{"formula": "Au2O4SnZn", "sg": "P-3m1", "xc": "WC", "DOS near EF (about ±0.2 eV) [states/eV per atom]": 0.662}
{"formula": "AsClCuGa", "case": "two-dimensional crystal, at the lattice parameters of CuScAsCl", "xc": "RPBE", "remark": "doubtful", "WF [eV]": 4.29}
{"formula": "ClPW", "case": "two-dimensional crystal, biaxial in-plane strain ε = +1%", "xc": "GGA-PBEsol", "remark": "doubtful", "CBM depth below vacuum [eV]": 5.53}
{"formula": "O8SnTi2Zr", "sg": "I-4", "case": "+2.4% [001] uniaxial strain", "xc": "PET-OMAD-S+D3(BJ) (machine-learned potential)", "cell volume per atom [Å³ per atom]": 10.6}
{"formula": "SnSe", "case": "sheet, on the lattice of GeSe", "xc": "GGA-PBEsol", "IP [eV]": 4.11}
{"formula": "NaO2Sc", "sg": "I4_1/amd", "xc": "LDA (VWN)", "conduction-band effective mass [m0]": 0.73}
{"formula": "NbO6Pb2Zr", "sg": "P4mm", "xc": "rSCAN", "remark": "doubtful: it includes the strain energy of another functional's geometry", "ΔE relative to P4/mmm [meV atom⁻¹]": -21.25}
{"formula": "C2N3Ti5", "sg": "I4/mmm", "case": "(110) in-plane biaxial strain of -0.5%", "xc": "GGA-PBE", "DOS near EF (about ±0.2 eV) [states/eV per atom]": 0.332, "energy relative to the unstrained structure [meV atom⁻¹]": 0.917, "⟨σ∥⟩ (tension positive) [GPa]": -3.204}
{"formula": "Al3Cu", "sg": "C2/m", "case": "-1.2% [100] uniaxial strain", "xc": "MACE-MPA-0 (machine-learned potential)", "cell volume per atom [Å³ per atom]": 15.1}
{"formula": "Pt", "xc": "GGA-PBE", "D_calc [g cm⁻³]": 20.75, "average nearest-neighbor distance [Å]": 2.805, "lattice parameter a [Å]": 3.967, "Pt-site bond length averaged over the 12 nearest neighbours [Å]": 2.805, "measured": "density = 21.45 g/cm³ (native platinum), a = 3.923 Å (fcc, 298 K, X-ray diffraction)"}
{"formula": "PtS2", "case": "sheet, +1.2% biaxial strain in its plane", "xc": "PET-MAD-S 1.6+D3(BJ) (machine-learned potential)", "energy relative to the unstrained structure [meV atom⁻¹]": 3.339, "average in-plane stress (tensile positive) [N/m]": 1.215}
{"formula": "Se4SnZr", "sg": "Cmmm", "xc": "SCAN", "remark": "doubtful: it includes the strain energy of another functional's geometry", "formation energy from the elements [eV per atom]": -0.77}
{"formula": "TaSnSe4", "sg": "P-3m1", "xc": "PBE+D3(BJ)", "elastic constant C33 [GPa]": 46.80, "elastic constant C44 [GPa]": 13.82}
{"formula": "WMoS4", "sg": "P-6m2", "case": "+2.4% uniaxial strain along [11-20]", "xc": "GFN1-xTB (tight binding)", "calculated band-gap energy [eV]": 0.75, "measured": "unstrained WMoS4 (alloy, P63/mmc): band gap = 1.4 eV (photoluminescence at ambient conditions)"}
{"formula": "AsCrNi", "sg": "P-62m", "case": "(0001) in-plane biaxial strain of -1.2%", "xc": "GGA-PBE", "εzz (z normal to the (0001) plane) [%]": 1.217}
{"formula": "Ge2LaRu2", "sg": "I4/mmm", "case": "ε_biax = +2% in the (110) plane, all other strains zero", "xc": "MACE-MPA-0 (machine-learned potential)", "softest optical mode frequency at q = 0 (negative if unstable) [cm-1]": 67.81}